DFT results

According to DFT (PBEsol), NaCl-type BaSe (-2% uniaxial strain parallel to [111]) has a V/N of 35.1 A^3/atom. Measurements on unstrained BaSe (Fm-3m) find a volume of 35.94 Å³/atom (diffraction).

According to PET-OMat-S (machine-learned potential), B2 RuTi has a V/N of 14.6 A^3/atom. As measured, it has a volume of 14.47 Å³/atom (diffraction).

At the DFT (PBEsol) level, Li [Im-3m] shows a V/N of 20.1 A^3/atom. In the lab, it shows a volume of 21.63 Å³/atom (293 K, diffraction).

At the BLYP level, Ti2AlN [P63/mmc] shows a V/N of 13.8 A^3/atom.

At the PET-OMAD-S (machine-learned potential) level, Ca$_2$As [I4/mmm] shows a V/N of 26.4 A^3/atom.

At the r2SCAN+D3(BJ) level, SrGe$_2$ [P-3m1] shows a V/N of 25.0 A^3/atom. Experiment gives SrGe2 (P-3m1) a volume of 25.11 Å³/atom (diffraction).

According to PET-MAD-S 1.6 (machine-learned potential), NbVCB [P3m1] has a V/N of 10.5 A^3/atom.

At the MACE-MPA-0 (machine-learned potential) level, ZrMoN2 [P-6m2] (remark: doubtful: it relaxed to a cell whose proportions differ from the given one's by over 8%) shows a V/N of 11.2 A^3/atom.

According to DFT (PBEsol), hexagonal ReB2 [P63/mmc] (-1% uniaxial strain along [0001]) has a V/N of 8.9 A^3/atom. In experiments on unstrained ReB2 (P63/mmc), the volume is 9.08 Å³/atom (diffraction).

According to GFN1-xTB (tight binding), fcc Ir (at 10 GPa) has a V/N of 14.6 A^3/atom. Experiment gives Ir (Fm-3m) at ambient pressure a volume of 14.15 Å³/atom (diffraction).

At the rev-vdW-DF2 level, Cd2STe [P-4m2] shows a V/N of 30.1 A^3/atom.

According to DFT (r2SCAN), In$_2$GaP$_3$ [P3m1] has a V/N of 24.0 A^3/atom.

At the PBE+D3 level, rock-salt RbI shows a V/N of 52.0 A^3/atom. Measurements on it find a volume of 49.47 Å³/atom (diffraction).

At the PBEsol+D3(BJ) level, AlBPSb [P3m1] (at 3 GPa) shows a V/N of 18.5 A^3/atom.

At the rev-vdW-DF2 level, rock-salt YSe [Fm-3m] shows a V/N of 23.7 A^3/atom. As measured, it has a volume of 23.76 Å³/atom (diffraction).

At the DFT (PBE) level, wurtzite ZnS [P63mc] (+0.8% biaxial strain in the (0001) plane) shows a V/N of 20.5 A^3/atom. In experiments on unstrained ZnS (P63mc), the volume is 19.81 Å³/atom (diffraction).